Relaxed structures from a DFT study of interstitial Fe in Y3Al5O12 (Ia-3d)

They can include metastable forms and reference structures, such as a clean host or a free molecule. Learned potentials proposed many of the starting structures, and made any amorphous part.

A periodic cell (Al20FeO48Y12, charge +3, net moment 5 μB), relaxed in HSE06 with forces of up to 0.22 eV/Å left:
81
Lattice="6.0052 6.0052 -6.0052 6.0052 6.0052 6.0052 6.0052 -6.0052 -6.0052" pbc="T T T"
O 11.607 0.58 -10.163
O 13.239 2.375 -8.668
Fe 10.954 1.155 -8.398
O 9.194 1.309 -8.3
Al 12.174 3.162 -7.513
O 8.354 3.429 -7.2
O 7.785 -0.388 -6.599
O 11.484 1.752 -6.589
O 6.613 -4.176 -6.36
O 12.645 4.278 -6.326
Y 14.914 4.515 -6.052
Al 9.046 -1.481 -6.046
Y 8.911 1.514 -5.953
Al 9.026 4.529 -6.002
O 6.637 1.759 -5.698
O 10.26 -0.309 -5.476
O 7.811 5.686 -5.392
O 13.791 6.419 -5.412
O 5.447 4.28 -5.345
O 8.443 -2.605 -4.802
O 14.357 2.605 -4.822
O 9.646 3.36 -4.812
Y 6.09 -2.88 -4.568
Al 6.16 2.854 -4.49
Y 12.004 3.02 -4.483
O 6.34 -0.598 -4.207
O 12.368 0.619 -4.205
O 11.669 5.403 -4.225
O 15.268 4.733 -3.708
Al 4.946 4.941 -3.702
O 8.614 1.223 -3.618
O 9.434 7.242 -3.605
O 4.832 2.57 -3.376
O 7.266 3.621 -3.369
O 13.177 8.463 -3.371
Y 4.483 0.048 -3.013
Al 7.492 0.011 -3.006
Y 10.486 0.011 -2.991
Al 9.059 3.002 -2.988
Al 14.928 2.983 -3.009
Y 7.679 6.001 -3.021
Al 10.572 6.022 -3.009
Y 13.542 5.997 -3.017
O 13.186 3.603 -2.652
O 4.83 -2.585 -2.625
O 10.802 2.367 -2.642
O 8.598 -1.215 -2.397
O 2.642 1.228 -2.41
O 9.439 4.796 -2.411
O 5.588 5.341 -2.02
O 6.35 0.631 -1.809
O 11.678 6.638 -1.8
Y 6.077 2.937 -1.461
Al 11.99 3.011 -1.513
Y 12.008 9.015 -1.532
O 8.447 2.638 -1.207
O 3.606 3.373 -1.25
O 9.636 8.678 -1.206
O 4.236 -0.363 -0.632
O 10.246 0.332 -0.56
O 7.792 6.345 -0.634
O 11.388 4.23 -0.39
Al 12.071 0.081 -0.065
Al 5.999 0.05 0.029
Y 3.042 1.533 -0.01
Al 9.043 1.508 0.03
Y 9.046 4.5 -0.002
Al 12.003 5.991 -0.049
Al 9.011 7.508 -0.021
Al 6.07 5.974 0.095
O 6.604 4.223 0.339
O 5.384 1.811 0.372
O 10.233 6.398 0.604
O 9.616 2.653 1.25
Al 5.974 3.034 1.494
O 8.657 4.825 2.41
O 4.791 3.671 2.634
Al 3.05 3.024 2.978
Al 8.9 3.081 2.996
Al 7.501 6.021 3.016
O 6.363 5.405 4.234

A periodic cell (Al20FeO48Y12, charge +2, net moment 4 μB), relaxed in HSE06 with forces of up to 0.12 eV/Å left:
81
Lattice="6.0052 6.0052 -6.0052 6.0052 6.0052 6.0052 6.0052 -6.0052 -6.0052" pbc="T T T"
O 11.675 0.589 -10.232
Al 10.944 -0.969 -9.72
O 13.228 2.394 -8.654
Fe 10.942 1.156 -8.42
O 9.137 1.357 -8.273
Al 12.113 3.13 -7.498
O 8.335 3.467 -7.19
O 7.782 -0.393 -6.596
O 11.484 1.769 -6.492
O 6.626 -4.17 -6.378
O 12.641 4.272 -6.335
Al 6.074 -5.914 -6.061
Y 14.905 4.508 -6.056
Al 9.039 -1.487 -6.045
Y 8.931 1.519 -5.984
Al 9.033 4.535 -5.992
O 6.634 1.762 -5.703
O 10.257 -0.326 -5.48
O 7.826 5.688 -5.394
O 13.796 6.418 -5.407
O 5.43 4.273 -5.33
O 8.436 -2.61 -4.8
O 14.365 2.598 -4.822
O 9.654 3.361 -4.813
Y 6.063 -2.909 -4.548
Al 6.132 2.846 -4.485
Y 12.005 3.013 -4.492
O 6.352 -0.594 -4.215
O 12.37 0.607 -4.195
O 11.672 5.412 -4.224
O 15.277 4.726 -3.71
O 8.634 1.207 -3.619
O 9.432 7.246 -3.597
O 4.823 2.479 -3.373
O 7.289 3.567 -3.389
O 13.162 8.484 -3.378
Y 4.493 0.012 -2.998
Al 7.497 0.007 -3.009
Y 10.489 0.007 -2.996
Al 9.057 2.992 -2.996
Al 14.948 2.967 -3.012
Y 7.662 5.994 -3.022
Al 10.571 6.022 -3.009
Y 13.561 6.011 -3.004
O 13.2 3.6 -2.655
O 4.812 -2.465 -2.622
O 10.806 2.371 -2.64
O 8.608 -1.213 -2.395
O 2.641 1.213 -2.401
O 9.436 4.795 -2.415
O 5.654 5.264 -2.061
O 6.366 0.622 -1.802
O 11.679 6.633 -1.799
Y 6.069 2.958 -1.482
Al 12 3.018 -1.517
Y 12.015 9.018 -1.531
O 3.603 3.372 -1.251
O 8.45 2.638 -1.205
O 9.641 8.675 -1.204
O 4.242 -0.352 -0.614
O 10.243 0.33 -0.56
O 7.795 6.351 -0.638
O 11.389 4.223 -0.385
Al 6.006 0.051 0.026
Y 3.044 1.534 -0.011
Al 9.043 1.507 0.029
Y 9.036 4.499 0.003
Al 12.006 5.987 -0.041
Al 9.014 7.503 -0.021
Al 6.059 5.999 0.078
O 6.6 4.236 0.334
O 5.388 1.821 0.366
O 10.231 6.385 0.596
O 9.619 2.649 1.251
Al 5.966 3.051 1.486
O 8.641 4.821 2.398
O 4.782 3.674 2.634
Al 3.035 3.025 2.983
Al 8.903 3.079 3.013
Al 7.5 6.013 3.023
O 6.358 5.404 4.243

A periodic cell (Al20FeO48Y12, charge +1, net moment 3 μB), relaxed in HSE06:
81
Lattice="6.0052 6.0052 -6.0052 6.0052 6.0052 6.0052 6.0052 -6.0052 -6.0052" pbc="T T T"
O 11.612 0.398 -10.201
Al 10.479 -0.097 -8.945
O 13.166 2.418 -8.756
O 9.418 1.223 -8.433
Al 12.025 3.053 -7.531
O 8.399 3.39 -7.192
O 7.872 -0.337 -6.62
O 11.436 1.839 -6.385
O 12.62 4.239 -6.376
O 6.606 -4.235 -6.301
Al 9.242 -1.443 -6.127
Al 12.038 0.055 -5.993
Y 9.03 1.545 -5.982
Al 9.024 4.519 -5.984
Y 15 4.518 -5.989
Al 6.024 5.946 -6.022
Al 11.998 6.016 -5.972
O 6.625 1.855 -5.671
O 10.292 -0.275 -5.395
O 7.804 5.639 -5.391
O 13.77 6.354 -5.38
Fe 7.2 -1.799 -5.056
O 8.837 -2.625 -4.812
O 14.389 2.65 -4.786
O 9.635 3.396 -4.772
Al 6.01 3.03 -4.501
Y 12.014 3.027 -4.484
Y 5.519 -3.471 -4.417
O 6.362 -0.273 -4.188
O 12.391 0.649 -4.199
O 11.642 5.404 -4.187
O 8.687 1.264 -3.583
O 15.338 4.771 -3.599
O 9.368 7.206 -3.566
O 4.803 2.395 -3.391
O 7.224 3.63 -3.368
O 13.195 8.398 -3.323
Y 4.493 0.02 -2.973
Y 10.521 0.019 -2.998
Al 9.034 3.031 -2.984
Y 7.521 5.981 -2.99
Al 10.506 6.003 -2.981
Y 13.505 6.016 -2.994
Al 9.047 9.004 -2.979
Al 7.527 0.122 -2.928
Al 14.924 9.046 -2.949
O 4.743 -2.368 -2.631
O 10.816 2.433 -2.585
O 13.229 3.609 -2.591
O 8.615 -1.18 -2.425
O 2.641 1.227 -2.376
O 9.385 4.797 -2.346
O 11.634 6.608 -1.765
O 6.366 0.649 -1.73
O 5.635 5.387 -1.743
Y 6.018 2.997 -1.495
Y 12.012 9.049 -1.494
Al 12.037 3.004 -1.444
O 3.684 3.357 -1.279
O 8.378 2.658 -1.223
O 9.567 8.662 -1.21
O 4.221 -0.352 -0.59
O 10.204 0.406 -0.568
O 7.781 6.392 -0.618
O 11.469 4.192 -0.213
Y 3.026 1.497 0.003
Al 8.907 1.487 -0.038
Y 8.947 4.527 0.023
Al 11.929 6.173 0.002
Al 8.972 7.532 0.001
O 11.382 10.216 0.348
O 5.398 1.806 0.401
O 6.614 4.231 0.391
O 10.176 6.393 0.591
O 9.401 2.624 1.221
Al 5.998 3.022 1.529
O 8.621 4.814 2.415
O 4.836 3.652 2.705
Al 7.505 6.039 3.015
Al 9.007 8.997 2.99
O 6.376 5.426 4.226

A periodic cell (Al20FeO48Y12, charge -1, net moment 1 μB), relaxed in HSE06 with forces of up to 0.10 eV/Å left:
81
Lattice="6.0052 6.0052 -6.0052 6.0052 6.0052 6.0052 6.0052 -6.0052 -6.0052" pbc="T T T"
O 11.722 0.381 -10.219
Al 10.478 -0.044 -8.962
O 13.265 2.392 -8.633
O 9.323 1.173 -8.266
Al 11.988 2.982 -7.552
O 8.38 3.392 -7.164
O 7.805 -0.39 -6.57
O 6.756 -4.213 -6.414
O 11.426 1.783 -6.381
O 12.592 4.191 -6.396
Al 9.076 -1.485 -6.026
Y 9.004 1.499 -5.99
Al 9.039 4.512 -5.982
Y 15.008 4.501 -6
Al 12.024 5.99 -6.01
O 6.62 1.801 -5.633
O 10.245 -0.339 -5.399
O 7.838 5.643 -5.402
O 13.784 6.321 -5.446
O 8.568 -2.631 -4.796
O 14.411 2.629 -4.788
O 9.64 3.365 -4.788
Y 6.296 -2.776 -4.565
Al 6.018 3.015 -4.493
Y 12.022 3.001 -4.509
Fe 4.576 -4.153 -4.399
O 6.379 -0.5 -4.212
O 12.384 0.634 -4.205
O 11.648 5.396 -4.211
O 8.66 1.217 -3.609
O 15.353 4.765 -3.581
O 9.4 7.213 -3.587
O 4.811 2.414 -3.361
O 7.236 3.608 -3.366
O 13.124 8.385 -3.235
Y 4.501 0.006 -3.006
Al 7.517 0.039 -2.981
Y 10.514 -0.016 -3.002
Al 3.005 3.006 -2.991
Al 9.029 2.996 -2.996
Y 7.529 6.004 -2.983
Al 10.524 5.993 -2.992
Y 13.515 6.013 -3.002
Al 9.044 9.003 -2.984
Al 14.881 9.095 -2.911
O 4.75 -2.364 -2.638
O 10.812 2.392 -2.638
O 13.216 3.6 -2.634
O 8.609 -1.224 -2.425
O 2.672 1.246 -2.39
O 9.385 4.784 -2.405
O 6.368 0.619 -1.784
O 5.649 5.39 -1.767
O 11.639 6.615 -1.778
Y 6.037 3 -1.484
Al 12.004 2.986 -1.48
Y 11.958 9.003 -1.465
O 8.422 2.615 -1.248
O 3.647 3.378 -1.222
O 9.615 8.635 -1.199
O 10.205 0.254 -0.74
O 4.236 -0.361 -0.597
O 7.809 6.354 -0.597
O 11.436 4.288 -0.423
Al 0.036 -0.004 -0.036
Y 3.043 1.502 -0.004
Al 9.033 1.465 -0.018
Y 9.053 4.488 -0.001
Al 6.021 6.007 0.011
Al 12.015 6.041 -0.013
Al 9.002 7.499 0.011
O 5.432 1.792 0.387
O 6.596 4.221 0.387
O 11.41 10.207 0.365
O 10.225 6.385 0.616
O 8.998 2.749 1.278
Al 6.024 3.005 1.532
O 8.623 4.864 2.478
O 4.801 3.631 2.661
Al 7.505 6.075 3.031
O 6.396 5.413 4.219

A periodic cell (Al20FeO48Y12, charge -2), relaxed in HSE06 with forces of up to 0.15 eV/Å left:
81
Lattice="6.0052 6.0052 -6.0052 6.0052 6.0052 6.0052 6.0052 -6.0052 -6.0052" pbc="T T T"
O 11.729 0.495 -10.238
Al 10.511 -0.031 -9.009
O 13.261 2.373 -8.61
O 9.386 1.211 -8.316
Al 12.005 2.988 -7.524
O 8.383 3.4 -7.157
O 7.834 -0.351 -6.605
O 6.754 -4.234 -6.438
O 11.443 1.775 -6.364
O 12.613 4.184 -6.362
Al 9.06 -1.485 -6.024
Al 6.031 0.031 -6.021
Y 9.029 1.513 -6.011
Al 9.04 4.522 -5.978
Y 15.001 4.503 -5.999
Al 12.037 5.994 -6.009
O 6.623 1.81 -5.634
O 13.793 6.305 -5.476
O 10.246 -0.341 -5.419
O 7.831 5.641 -5.386
O 8.534 -2.63 -4.801
O 14.422 2.614 -4.782
O 9.65 3.365 -4.793
Y 6.182 -2.864 -4.549
Al 6.022 3.014 -4.486
Y 12.035 2.997 -4.493
Fe 4.37 -4.094 -4.326
O 6.39 -0.519 -4.233
O 12.394 0.629 -4.203
O 11.668 5.402 -4.2
O 8.666 1.202 -3.635
O 15.361 4.765 -3.569
O 9.404 7.215 -3.588
O 7.246 3.609 -3.376
O 4.823 2.417 -3.349
O 13.083 8.374 -3.15
Y 4.52 -0.007 -3.011
Al 7.518 0.023 -3.004
Y 10.514 -0.041 -3.026
Al 3.015 3.005 -2.98
Al 9.031 2.987 -3.005
Y 7.531 6.002 -2.992
Al 10.534 5.997 -2.99
Y 13.537 6.049 -3.026
Al 9.021 9.005 -2.998
O 10.815 2.383 -2.65
O 13.221 3.589 -2.631
O 4.772 -2.29 -2.535
O 8.594 -1.242 -2.441
O 2.684 1.246 -2.385
O 9.401 4.778 -2.42
O 6.374 0.605 -1.796
O 5.659 5.393 -1.794
O 11.64 6.619 -1.775
Y 6.063 2.99 -1.477
Al 11.992 2.978 -1.473
Y 11.925 9.022 -1.437
O 8.413 2.597 -1.286
O 3.648 3.375 -1.21
O 9.609 8.633 -1.196
O 10.204 0.18 -0.815
O 4.24 -0.341 -0.565
O 7.829 6.326 -0.595
O 11.478 4.309 -0.442
Al 12.002 0.032 -0.035
Y 3.028 1.503 0.005
Al 9.102 1.463 -0.036
Y 9.128 4.422 0.008
Al 6.036 5.996 0
Al 9.009 7.481 0.012
O 5.46 1.793 0.396
O 6.574 4.226 0.385
O 11.401 10.222 0.404
O 10.24 6.384 0.622
O 8.763 2.749 1.269
Al 6.06 2.998 1.546
O 8.628 4.878 2.487
O 4.798 3.626 2.652
Al 7.509 6.083 3.044
Al 8.86 3.13 3.088
O 6.403 5.402 4.217

A periodic cell (Al20FeO48Y12, charge +6), relaxed in HSE06 with forces of up to 0.19 eV/Å left:
81
Lattice="6.0052 6.0052 -6.0052 6.0052 6.0052 6.0052 6.0052 -6.0052 -6.0052" pbc="T T T"
O 11.493 0.563 -10.016
O 10.774 3.325 -8.654
O 12.798 2.037 -8.628
O 9.511 1.238 -8.448
Fe 11.087 1.18 -8.398
O 11.495 -0.47 -7.964
Al 12.048 3.184 -7.468
O 8.435 3.315 -7.24
O 11.395 1.68 -6.653
O 7.825 -0.333 -6.642
O 6.594 -4.198 -6.333
O 12.618 4.257 -6.318
Y 14.901 4.522 -6.071
Al 9.038 -1.479 -6.028
Al 9.044 4.5 -6.038
Y 8.922 1.484 -5.84
O 6.65 1.779 -5.663
O 10.257 -0.331 -5.41
O 5.469 4.338 -5.366
O 7.81 5.659 -5.417
O 13.774 6.421 -5.448
O 8.425 -2.621 -4.766
O 14.369 2.638 -4.81
O 9.654 3.361 -4.805
Y 6.056 -2.857 -4.597
Al 6.212 2.93 -4.501
Y 12.023 3.047 -4.427
O 6.332 -0.608 -4.22
O 12.362 0.662 -4.217
O 11.656 5.421 -4.214
Al 4.884 4.821 -3.664
O 15.202 4.8 -3.701
O 8.608 1.226 -3.596
O 9.382 7.267 -3.578
O 4.856 2.824 -3.366
O 13.26 8.412 -3.363
O 7.275 3.673 -3.322
Y 4.48 0.126 -3.07
Y 7.704 5.93 -3.058
Y 13.48 6.012 -3.059
Al 7.489 -0.011 -3.02
Y 10.5 0.023 -2.989
Al 9.085 3.005 -2.964
Al 14.892 3.032 -2.983
Al 10.564 6.055 -2.991
O 10.808 2.352 -2.631
O 13.166 3.626 -2.628
O 8.57 -1.275 -2.431
O 2.658 1.274 -2.42
O 9.463 4.806 -2.399
O 6.334 0.63 -1.839
O 11.678 6.683 -1.799
Al 11.98 3.002 -1.495
Y 12.05 8.998 -1.522
Y 6.139 2.847 -1.434
O 9.578 8.68 -1.255
O 8.461 2.637 -1.213
O 3.618 3.401 -1.237
O 4.237 -0.383 -0.675
O 10.269 0.326 -0.551
O 7.763 6.349 -0.625
O 11.402 4.252 -0.398
Al 12.002 6.02 -0.057
Al 5.981 0.04 0.021
Y 3.042 1.528 -0.026
Al 9.05 1.503 0.02
Y 9.063 4.524 -0.038
Al 8.987 7.527 -0.03
Al 6.069 5.936 0.14
O 6.624 4.199 0.317
O 5.378 1.789 0.395
O 10.238 6.446 0.596
O 9.607 2.67 1.232
Al 6.045 3.001 1.488
O 8.675 4.884 2.383
O 4.89 3.672 2.631
Al 3.222 3.071 2.926
Al 8.904 3.179 2.921
Al 7.513 6.073 2.989
O 6.406 5.385 4.188
Al 6.094 6.037 5.85

A periodic cell (Al20FeO48Y12, charge +6, net moment 2 μB), relaxed in HSE06:
81
Lattice="6.0052 6.0052 -6.0052 6.0052 6.0052 6.0052 6.0052 -6.0052 -6.0052" pbc="T T T"
O 11.372 0.596 -10.08
Al 10.822 -1.159 -9.675
Al 8.882 -2.994 -8.87
O 12.904 2.067 -8.647
O 10.809 3.274 -8.625
O 9.407 1.191 -8.37
Fe 11.097 1.237 -8.444
O 11.503 -0.487 -8.011
Al 12.142 3.154 -7.46
O 8.401 3.357 -7.233
O 7.812 -0.355 -6.596
O 11.373 1.726 -6.619
O 6.588 -4.194 -6.33
O 12.677 4.253 -6.306
Y 14.935 4.614 -6.157
Al 9.046 -1.467 -5.99
Al 9.026 4.514 -6.038
Y 8.938 1.501 -5.918
O 6.641 1.79 -5.663
O 10.283 -0.318 -5.397
O 5.453 4.363 -5.361
O 7.8 5.676 -5.414
O 13.795 6.438 -5.446
O 8.433 -2.621 -4.754
O 9.633 3.378 -4.804
O 14.314 2.456 -4.746
Y 6.079 -2.853 -4.601
Al 6.196 2.942 -4.499
Y 11.904 3.119 -4.429
O 6.324 -0.616 -4.203
O 12.451 0.719 -4.245
O 11.67 5.429 -4.218
O 15.128 4.634 -3.818
O 8.616 1.228 -3.617
O 9.404 7.263 -3.569
O 4.841 2.825 -3.358
O 13.247 8.405 -3.372
O 7.277 3.664 -3.329
Y 7.694 5.929 -3.065
Al 7.493 0.01 -3.034
Y 10.507 0.038 -3.03
Y 4.488 0.091 -3.039
Al 9.054 3.004 -2.97
Al 10.574 6.05 -2.99
Y 13.526 6.003 -3.032
O 10.785 2.358 -2.634
O 13.153 3.601 -2.628
O 8.581 -1.258 -2.448
O 2.671 1.251 -2.391
O 9.463 4.807 -2.402
O 6.347 0.635 -1.831
O 11.689 6.676 -1.795
Al 11.964 2.996 -1.493
Y 12.079 9.006 -1.528
Y 6.135 2.877 -1.441
O 8.444 2.65 -1.211
O 3.602 3.407 -1.205
O 9.574 8.707 -1.214
O 4.254 -0.391 -0.657
O 7.777 6.346 -0.652
O 10.252 0.352 -0.606
O 11.399 4.249 -0.397
Al 9.04 7.455 -0.115
Al 6.001 0.057 0.024
Y 3.059 1.525 0.015
Al 9.056 1.534 0.02
Y 9.063 4.507 -0.02
Al 12.017 6.012 -0.049
Al 6.08 5.973 0.109
O 6.613 4.222 0.322
O 5.387 1.8 0.387
O 10.252 6.427 0.601
O 9.625 2.684 1.228
Al 6.039 3.014 1.49
O 8.698 4.846 2.417
O 4.875 3.666 2.641
Al 3.198 3.056 2.928
Al 8.921 3.097 2.948
Al 7.536 6.046 3
O 6.389 5.401 4.178
Al 6.082 6.053 5.847

A periodic cell (Al20FeO48Y12, charge +6, net moment 4 μB), relaxed in HSE06 with forces of up to 0.19 eV/Å left:
81
Lattice="6.0052 6.0052 -6.0052 6.0052 6.0052 6.0052 6.0052 -6.0052 -6.0052" pbc="T T T"
O 11.536 0.885 -10.052
Al 10.817 -0.678 -9.644
O 10.991 3.376 -8.578
O 13.046 2.149 -8.534
O 9.513 1.329 -8.367
Fe 11.244 1.518 -8.242
O 11.574 -0.356 -7.999
Al 12.644 3.728 -7.848
O 8.422 3.35 -7.202
O 7.819 -0.331 -6.617
O 11.339 1.683 -6.51
O 6.564 -4.192 -6.434
O 12.661 4.273 -6.252
Al 8.993 4.602 -6.128
Al 9.041 -1.506 -6.033
Y 8.905 1.444 -5.964
Y 14.951 4.513 -5.954
Al 11.991 6.036 -5.951
O 6.6 1.843 -5.656
O 10.236 -0.359 -5.407
O 7.773 5.697 -5.439
O 13.804 6.413 -5.364
O 5.406 4.478 -5.178
O 8.41 -2.649 -4.793
O 14.393 2.598 -4.821
O 9.643 3.5 -4.811
Y 6.036 -2.907 -4.699
Y 12.121 2.958 -4.549
Al 6.079 2.971 -4.449
O 6.298 -0.593 -4.259
O 12.376 0.587 -4.225
O 11.624 5.355 -4.225
O 15.239 4.746 -3.659
O 8.651 1.205 -3.637
O 9.402 7.218 -3.589
O 4.805 2.461 -3.354
O 13.224 8.432 -3.35
O 7.255 3.599 -3.301
Y 10.54 0.022 -3.056
Al 7.446 0.065 -3.102
Y 4.457 0.191 -3.094
Y 7.67 5.933 -3.055
Al 14.947 2.989 -2.987
Al 10.561 6.005 -2.998
Y 13.526 6.001 -3.033
Al 9.022 2.965 -2.886
O 10.791 2.364 -2.725
O 13.198 3.623 -2.681
O 8.19 -1.434 -2.42
O 2.594 1.244 -2.394
O 9.436 4.758 -2.441
O 6.359 0.573 -1.82
O 11.681 6.663 -1.817
Al 11.972 3.024 -1.59
Y 6.06 2.85 -1.454
Y 12.019 8.987 -1.536
O 8.437 2.607 -1.185
O 3.644 3.386 -1.24
O 9.606 8.718 -1.243
O 4.236 -0.333 -0.684
O 10.225 0.313 -0.609
O 7.771 6.328 -0.631
O 11.394 4.247 -0.455
Al 12.069 0.07 -0.169
Al 11.954 6.027 -0.062
Al 8.982 7.51 -0.068
Y 3.034 1.537 -0.046
Al 9.045 1.503 0.045
Y 9.023 4.513 -0.009
Al 6.05 5.923 0.073
O 6.593 4.188 0.304
O 5.389 1.776 0.405
O 10.212 6.407 0.545
O 9.621 2.692 1.236
Al 6.008 3.013 1.492
O 8.707 4.827 2.432
O 4.802 3.675 2.623
Al 3.155 2.964 2.915
Al 8.931 3.081 2.949
Al 7.516 6.006 3.002
O 6.374 5.341 4.198

A periodic cell (Al20FeO48Y12, charge +4, net moment 2 μB), relaxed in HSE06 with forces of up to 0.10 eV/Å left:
81
Lattice="6.0052 6.0052 -6.0052 6.0052 6.0052 6.0052 6.0052 -6.0052 -6.0052" pbc="T T T"
O 11.528 0.724 -10.154
Al 10.872 -0.87 -9.705
O 13.012 2.185 -8.615
O 10.824 3.331 -8.636
O 9.425 1.246 -8.369
Fe 11.125 1.327 -8.408
O 11.559 -0.438 -8.042
Al 12.137 3.2 -7.463
O 8.396 3.37 -7.226
O 7.803 -0.357 -6.608
O 11.397 1.773 -6.581
O 6.612 -4.18 -6.376
O 12.653 4.284 -6.293
Y 14.919 4.507 -6.052
Al 9.042 -1.488 -6.041
Al 9.019 4.514 -6.02
Y 8.938 1.503 -5.931
O 6.627 1.806 -5.666
O 10.256 -0.33 -5.448
O 7.791 5.676 -5.409
O 13.807 6.417 -5.406
O 5.411 4.358 -5.282
O 8.433 -2.627 -4.784
O 14.355 2.6 -4.827
O 9.622 3.366 -4.799
Y 6.069 -2.887 -4.597
Al 6.113 2.911 -4.464
Y 12.009 3.024 -4.458
O 6.328 -0.609 -4.21
O 12.36 0.617 -4.218
O 11.683 5.408 -4.205
O 15.241 4.716 -3.699
O 8.617 1.208 -3.613
O 9.415 7.246 -3.591
O 4.816 2.476 -3.358
O 13.233 8.421 -3.365
O 7.23 3.644 -3.32
Y 4.481 0.131 -3.058
Al 7.49 -0.009 -3.018
Y 10.49 0.006 -3.009
Al 9.053 2.997 -2.983
Al 14.932 2.978 -3.005
Y 7.686 5.962 -3.039
Al 10.577 6.03 -2.996
Y 13.552 6 -3.019
O 13.188 3.61 -2.651
O 10.801 2.362 -2.645
O 8.567 -1.277 -2.421
O 2.616 1.233 -2.4
O 9.447 4.798 -2.406
O 6.359 0.603 -1.803
O 11.693 6.662 -1.8
Y 6.087 2.866 -1.463
Al 11.989 3.016 -1.52
Y 12.048 9 -1.528
O 8.444 2.628 -1.219
O 3.63 3.378 -1.243
O 9.615 8.673 -1.233
O 4.236 -0.38 -0.64
O 10.247 0.328 -0.584
O 7.773 6.341 -0.631
O 11.403 4.244 -0.404
Al 12.072 0.081 -0.119
Al 6.002 0.043 0.043
Y 3.041 1.522 -0.024
Al 9.049 1.511 0.018
Y 9.046 4.508 -0.027
Al 12.005 6.013 -0.046
Al 8.993 7.504 -0.035
Al 6.052 5.967 0.081
O 6.594 4.207 0.301
O 5.392 1.79 0.39
O 10.232 6.406 0.578
O 9.609 2.685 1.216
Al 6.025 3.015 1.487
O 8.68 4.837 2.408
O 4.845 3.657 2.628
Al 3.143 3.027 2.949
Al 8.933 3.089 2.958
Al 7.502 6.018 2.999
O 6.372 5.38 4.216

A periodic cell (Al20FeO48Y12, net moment 2 μB), relaxed in HSE06:
81
Lattice="6.0052 6.0052 -6.0052 6.0052 6.0052 6.0052 6.0052 -6.0052 -6.0052" pbc="T T T"
O 11.538 0.648 -10.298
Al 10.495 0.025 -9.029
O 13.241 2.551 -8.66
O 9.365 1.233 -8.414
Al 12.002 3.032 -7.521
O 8.408 3.374 -7.232
O 7.805 -0.342 -6.635
O 6.575 -4.191 -6.432
O 11.411 1.805 -6.388
O 12.614 4.229 -6.376
Al 9.024 -1.469 -6.037
Y 9.003 1.519 -6.021
Al 9.019 4.518 -6.035
Y 15.011 4.518 -6.021
Al 11.964 0.01 -5.944
O 6.61 1.8 -5.665
O 7.779 5.656 -5.557
O 10.207 -0.335 -5.378
O 13.806 6.383 -5.414
O 8.442 -2.577 -4.816
O 14.412 2.664 -4.801
O 9.61 3.386 -4.807
Y 5.997 -2.914 -4.546
Al 5.991 2.991 -4.525
Y 12.018 3.018 -4.521
O 6.374 -0.572 -4.229
O 12.365 0.625 -4.207
O 11.658 5.412 -4.236
Fe 7.501 6.992 -3.997
O 8.656 1.205 -3.626
O 15.37 4.812 -3.627
O 9.475 7.288 -3.649
O 4.784 2.403 -3.38
O 7.231 3.48 -3.375
O 13.221 8.416 -3.38
Al 9.041 -2.943 -3.019
Y 4.504 0.01 -3.011
Al 7.516 0.006 -3.016
Y 10.51 0.007 -3.01
Al 9.058 2.943 -3.012
Al 15.009 3.03 -3.026
Al 10.528 6.027 -3.028
Y 13.514 6.022 -3.018
O 10.815 2.375 -2.668
O 13.216 3.633 -2.66
O 4.78 -2.376 -2.649
Y 7.512 5.514 -2.505
O 8.659 -1.183 -2.394
O 2.636 1.228 -2.43
O 9.531 4.727 -2.368
O 6.377 0.607 -1.803
O 11.656 6.631 -1.809
O 5.49 5.372 -1.726
Y 5.983 2.927 -1.487
Al 11.997 3.035 -1.534
Y 12.016 9.024 -1.515
O 8.425 2.645 -1.213
O 3.601 3.387 -1.243
O 9.616 8.649 -1.217
O 4.231 -0.354 -0.626
O 10.205 0.369 -0.646
O 7.786 6.38 -0.472
O 11.415 4.247 -0.384
Al 11.978 0.017 -0.064
Y 3.013 1.542 -0.087
Al 6.011 0 -0.004
Al 9.017 1.504 -0.005
Al 12.018 6.03 -0.027
Al 9.026 7.529 0.015
Y 9.035 4.491 0.078
O 5.415 1.792 0.355
O 6.591 4.216 0.359
O 11.404 10.225 0.358
O 10.233 6.384 0.601
O 9.6 2.648 1.211
Al 5.999 3.007 1.498
O 8.638 4.805 2.396
O 4.81 3.644 2.634
Al 9.005 3.007 3.003
Al 7.5 6.019 2.997
O 6.355 5.395 4.183
